Q: What does RPBE give for orthorhombic RuMnO4 [Cmmm, No. 65] (remark: doubtful)?
A: The mean atomic volume is 10.4 Å3/atom.

Task: estimate the DFT (PBE) result for hexagonal Ta4Rh3Co9 [P-6m2, No. 187].
Answer: mean atomic volume 12.8 Å3/atom

Q: What does PET-OMat-S (machine-learned potential) give for orthorhombic Hf4ZrC2N3 [Imm2, No. 44] (+1.5% biaxial strain in the (001) plane)?
A: The mean atomic volume is 12.4 Å3/atom.

Q: What does DFT (PBEsol) give for tetragonal LiAsSe2 [P4/mmm, No. 123]?
A: The mean atomic volume is 19.2 Å3/atom.
In experiments on LiAsSe2 (Cc), the volume is 21.74 Å³/atom (100 K, diffraction).

Task: estimate the DFT (PBEsol) result for orthorhombic ThCrSe3 [Cmcm, No. 63].
Answer: mean atomic volume 21.6 Å3/atom

Q: What does rev-vdW-DF2 give for cubic perovskite PbMoO3 [Pm-3m, No. 221] (at 2 GPa)?
A: The mean atomic volume is 13.0 Å3/atom.

Task: estimate the DFT (PBE) result for tetragonal Sr2AlTaO6 [P4/mmm, No. 123] (+1% biaxial strain in the (001) plane).
Answer: mean atomic volume 12.6 Å3/atom

Task: estimate the r2SCAN meta-GGA result for rhombohedral Sn2WSiO8 [R3m, No. 160] (at 2 GPa).
Answer: mean atomic volume 25.8 Å3/atom

Q: What does rev-vdW-DF2 give for In2GaN3 [Imm2]?
A: The mean atomic volume is 14.6 Å3/atom.

Task: estimate the DFT (PBE) result for hexagonal MnZnSe2 [P-6m2, No. 187].
Answer: mean atomic volume 24.1 Å3/atom

Task: estimate the PET-OMat-S (machine-learned potential) result for tetragonal Mn3CuF8 [P-42m, No. 111].
Answer: mean atomic volume 12.0 Å3/atom

Task: estimate the PET-OMat-S (machine-learned potential) result for Ni2PdIn3 [Cmmm].
Answer: mean atomic volume 18.7 Å3/atom

Q: What does DFT (PBE) give for β′-CuZn?
A: The mean atomic volume is 13.2 Å3/atom.
In the lab, CuZn (Pm-3m) shows a volume of 12.77 Å³/atom (diffraction).

Task: estimate the DFT-LDA result for Al4SbAs3 [Amm2].
Answer: mean atomic volume 23.8 Å3/atom

Q: What does DFT (PBE) give for orthorhombic Cs2Sn2Cl3I3 [Pmmm, No. 47]?
A: The mean atomic volume is 43.1 Å3/atom.

Q: What does DFT (PBEsol) give for trigonal MnNiSe2 [P-3m1, No. 164] (at 2.5 GPa)?
A: The mean atomic volume is 15.3 Å3/atom.